PbFCl-type SrFCl was studied in DFT (r2SCAN), where its volume per atom equals 19.8 Å^3/atom. As measured, SrFCl (P4/nmm) has a volume of 19.74 Å³/atom (diffraction).

Within DFT (LDA), Al₂B₂N₃As (P6̄m2) is found to have a volume per atom of 13.1 Å^3/atom.

intermetallic Fe₂CoNi (Pmmm) was studied in DFT-PBEsol, where its volume per atom equals 10.9 Å^3/atom.

wilkmanite (trinickel tetraselenide) was studied in DFT-PBEsol, where its volume per atom equals 16.0 Å^3/atom. In the lab, it shows a volume of 16.79 Å³/atom (diffraction).

YSc5In2N8 (R3m) (+4.5% uniaxial strain along [11-20]) was studied in SevenNet-l3i5+D3(BJ) (machine-learned potential), where its volume per atom equals 12.3 Å^3/atom.

Within PET-MAD-S 1.6 (machine-learned potential), thortveitite-type cadmium pyroarsenate (biaxially strained by +1.5% in the (001) plane) is found to have a volume per atom of 13.9 Å^3/atom. In experiments on unstrained Cd2As2O7 (C2/m), the volume is 13.55 Å³/atom (293 K, diffraction).

Within PET-OMat-S (machine-learned potential), NdFeAgSi₃ (neodymium iron silver silicide) (P6̄m2) is found to have a volume per atom of 16.6 Å^3/atom.

intermetallic TiNbCo₄ (F4̄3m) (biaxially strained by -1.5% in the (001) plane) was studied in DFT-PBE, where its volume per atom equals 12.3 Å^3/atom.

SbTaBi₂I₂ (P6̄m2) was studied in PBE+D3(BJ), where its volume per atom equals 28.4 Å^3/atom.

Within PBE+D3(BJ), WMo2VS8 (Imm2) is found to have a volume per atom of 17.1 Å^3/atom.

Li₂CuP (lithium copper phosphide) (Fm3̄m) was studied in vdW-DF-cx, where its volume per atom equals 12.5 Å^3/atom. In the lab, Li2CuP (P-3m1) shows a volume of 13.68 Å³/atom (diffraction).

Within SevenNet-0 (machine-learned potential), TiTaO4 (Cmmm) (+0.5% biaxial strain in the (100) plane) is found to have a volume per atom of 11.5 Å^3/atom.